Crystal; Symmetry; System; Method; Remark; Result; lab value
BeZnMg₂Te₄; No. 82; (103) surface plane; DFT (r2SCAN); -; surface energy γ 0.47 J m-2; -
Nb₆O; No. 2; (1̄12) surface plane; DFT (r2SCAN); -; surface energy γ 2.18 J m-2; -
V₂InLi₃O₈; No. 146; -; G0W0@r2SCAN; -; "lowest direct Eg^QP (G0W0 from r2SCAN) 5.57 eV; energy difference between the lowest direct and fundamental quasiparticle gaps (G₀W₀, r²SCAN starting point) 0.04 eV"; -
NiMgSiO₄; No. 91; -; r2SCAN+U (on a learned potential's structures, which DFT didn't relax again where its forces were small, with any size correction from that potential's own relaxations); here with no correction for the supercell's size; diffusion barrier of oxygen vacancies along the easiest route 1.78 eV; -
Sn₂KSb₂; No. 166; -; DFT (r2SCAN); -; average volume per atom 34.0 A^3/atom; -
barium aluminum tantalate (Ba₂AlTaO₆); No. 166; -; DFT (r2SCAN); -; magnetization M 0.00 μ_B/atom; -
Ni13Fe2O16; C2/m; (021) surface; DFT (r2SCAN); -; surface energy γ 1.56 J m-2; -
ReAl2Si; P42nm; -; r2SCAN+rVV10; -; "ρ 6.75 g/cm3; cohesive energy 5.30 eV/atom"; -
Ta₄Hf₄GeSi₈As₃SeS₃; No. 8; -; DFT (r2SCAN); -; formation energy per atom -0.83 eV/atom; -
Hf20TlC16Sb8; P-3m1; (0001) surface; r2SCAN+rVV10; -; surface energy γ 0.18 J m-2; -
AuHf8C4PBr7; Cm; -; DFT (r2SCAN); -; "modulus of rigidity (G) 21 GPa; Young's modulus 57 GPa"; -
Tc₇Zr₄Ge₆; No. 229; -; DFT (r2SCAN); -; bulk modulus 195 GPa; -
GaAlO3; Pna21; -; hybrid DFT (HSE06); -; calculated energy gap 5.29 eV; GaAlO3 (alloy, R-3c): band gap 6.45 eV (film, XPS energy-loss onset)
Ta₁₂Au₂N₁₁; No. 194; -; DFT (r2SCAN); -; "ρ 15.57 g/cm3; energy relative to the most stable decomposition products 61 meV per atom; cohesive energy 7.35 eV/atom; density of states at the Fermi energy 0.15 per eV per atom"; -
Os₃As₂S₄; No. 14; temperature: 300; hybrid DFT (HSE06); -; "largest eigenvalue of the κl tensor at 300 K (HSE06 + BTE) 31.51 W/(m K); κL,avg (300 K, isotopically pure, BTE, HSE06) 30.30 W/(m K); four-phonon scattering fraction for heat-carrying phonons at 300 K (BTE, HSE06) 1.7 %; Λ50 at 300 K (phonon BTE, HSE06) 164.2 nm; aa component of the lattice thermal conductivity tensor at 300 K (phonon Boltzmann equation, DFT-HSE06) 28.21 W/(m K); phononic thermal conductivity κph parallel to the crystallographic b axis at 300 K from the BTE at the HSE06 level 30.51 W/(m K)"; -
ordered inverse spinel MnMg₂O₄; -; (001) surface plane, on: anion; DFT (r2SCAN); -; adsorption energy of atomic hydrogen on a surface anion -1.57 eV; -